DFT results

[DFT-HSE06] In₂O₃ (P6₃/mmc), P = 2 GPa: calculated bandgap energy = 2.27 eV [observed: In2O3 (cubic, Ia-3) at ambient pressure: band gap 2.6 eV (indirect, forbidden)]
[DD-RSH-CAM] Cs₂TeCl₄I₂ (I4/mmm): calculated bandgap energy = 3.12 eV
[DFT-HSE06] BaZnO₂ (R3̄m), P = 2 GPa: calculated bandgap energy = 3.89 eV
[HISS+SOC] Cd₂GeO₄ (C2/m), at the lattice parameters of Cd₂HfO₄: calculated bandgap energy = 2.30 eV [observed: unstrained Cd2GeO4 (Pnma): optical gap 3.15 eV (taken as an indirect transition, at an unstated temperature, from photoelectrolysis spectra)]
[PBE0] CsLaS₂O₈ (P3̄m1): calculated bandgap energy = 7.57 eV
[DFT-r2SCAN] ScZrRuCo (P4mm), biaxial ε∥ = -2.4%, (100) plane: calculated bandgap energy = 0.00 eV
[r2SCAN+SOC] ScPdAg (Cmcm), sheared by +4.5% between the [010] and [100] axes: calculated bandgap energy = 0.00 eV
[LDA (VWN)] W4Ru (I4/mmm), on the lattice of W4Ag: calculated bandgap energy = 0.00 eV
[DFT-PBEsol] rock salt MgSe, (110) plane strained biaxially by +4.5%, remaining dimensions unchanged: calculated bandgap energy = 1.43 eV [observed: unstrained MgSe (zincblende, F-43m): band gap 4.0 eV]
[DFT-HSE06] TaRe₂MoP₄ (P3m1): calculated bandgap energy = 0.00 eV
[DFT-PBEsol] RuNiAgAl₂ (I4mm), biaxial ε∥ = +0.75%, (001) plane: calculated bandgap energy = 0.00 eV
[DFT-HSE06] ordered ZnSe₀.₈Te₀.₂ (I4̄m2), biaxial ε∥ = -2%, (100) plane: calculated bandgap energy = 1.98 eV